r2SCAN meta-GGA gives LaHfTaO₆ (P312, no. 149) a heat of formation of -3.6 eV/atom. r2SCAN meta-GGA gives NaYZrSbBr (I4/mmm, no. 139) a heat of formation of -1.2 eV/atom. r2SCAN meta-GGA predicts that Ra₂CeO₄ (I4/mmm, no. 139) has a heat of formation of -3.1 eV/atom. r2SCAN meta-GGA predicts that Co₃Ni₂Al₄Si₂ (Immm, no. 71) has a heat of formation of -0.5 eV/atom. r²SCANh predicts that MnRu₁₅ZnGe₁₅ (R3, no. 146) has a heat of formation of -0.3 eV/atom. r²SCAN+rVV10 gives LiLu₂CuSe₄ (R3m, no. 160) a heat of formation of -1.6 eV/atom. r2SCAN meta-GGA gives cubic Zn₃N₂ (without spin polarization) a heat of formation of 0.0 eV/atom. When Zn3N2 (cubic, Ia-3) is measured, the formation enthalpy is -22.6 kJ/mol (298 K). optB86b-vdW gives BeBi (Pmma, no. 51) a heat of formation of 0.2 eV/atom. r2SCAN meta-GGA gives PrPt₄Tl (I4/mmm, no. 139) a heat of formation of -0.5 eV/atom. r2SCAN meta-GGA gives Rh₂O₃(II) a heat of formation of -0.9 eV/atom. As measured, Rh2O3 (phase not stated) has a formation enthalpy of -383 kJ/mol (298 K). r2SCAN meta-GGA gives CaNiSb (Pnma, no. 62) a heat of formation of -0.7 eV/atom. rev-vdW-DF2 gives TaMoN (P4/nmm, no. 129) a heat of formation of -0.9 eV/atom. r²SCAN+rVV10 predicts that Ba₅Bi₃ (P6₃/mcm, no. 193) (without spin polarization) has a heat of formation of -1.1 eV/atom. r2SCAN meta-GGA predicts that Ti9C8As2 (P-3m1) has a heat of formation of -0.9 eV/atom. r²SCAN0 predicts that Cs₁₅Ca₁₆RhI₁₆Br₃₂ (Cm, no. 8) has a heat of formation of -2.1 eV/atom. HSEsol gives Cs₂₄Sn₇P₂Te₂₃ (P1, no. 1) a heat of formation of -0.9 eV/atom. r²SCAN+rVV10 gives SrY₃O₅ (Cmcm, no. 63) a heat of formation of -3.5 eV/atom. r²SCAN+rVV10 predicts that LaZnPO (P4/nmm, no. 129) has a heat of formation of -2.1 eV/atom. r²SCAN+rVV10 predicts that NaHgZn₂InTe₅ (P2₁2₁2₁, no. 19) has a heat of formation of -0.5 eV/atom. r²SCAN+rVV10 predicts that TlTaF₈ (P1̄, no. 2) has a heat of formation of -2.9 eV/atom. r²SCAN+rVV10 predicts that Hf8Hg3B4Bi5 (P-6m2) has a heat of formation of -0.5 eV/atom. HSE06 hybrid DFT predicts that WPN (Pnma) has a heat of formation of -0.4 eV/atom. HSE06 hybrid DFT predicts that Sr₃Ge₇Si₅O₂₇ (P1, no. 1) has a heat of formation of -2.3 eV/atom. r²SCAN+rVV10 predicts that Ba₂CuS₃ (Immm, no. 71) has a heat of formation of -1.7 eV/atom. r²SCAN+rVV10 gives Si₂₄O₄₇ (P2, no. 3) a heat of formation of -3.0 eV/atom. r2SCAN meta-GGA predicts that Ti₇TaN₈ (Fm3̄m, no. 225) has a heat of formation of -1.8 eV/atom. HSE06 hybrid DFT predicts that Al₆C₃N₂ (R3̄m, no. 166) has a heat of formation of -0.6 eV/atom. rev-vdW-DF2 gives Y₂CI₂ (P3̄c1, no. 165) a heat of formation of -1.1 eV/atom. r²SCAN+rVV10 gives GdSBr (Pmmn) a heat of formation of -2.3 eV/atom. r2SCAN meta-GGA predicts that Zn2InO2(BO3) (Pbam) has a heat of formation of -2.0 eV/atom. r2SCAN meta-GGA predicts that RbLiBaCaH6 (F-43m) has a heat of formation of -0.5 eV/atom. r2SCAN meta-GGA predicts that famatinite (Cu₃SbS₄) has a heat of formation of -0.3 eV/atom. Experiment gives it a formation enthalpy of -248 kJ/mol, or -0.321 eV/atom (powder, 298 K, EMF).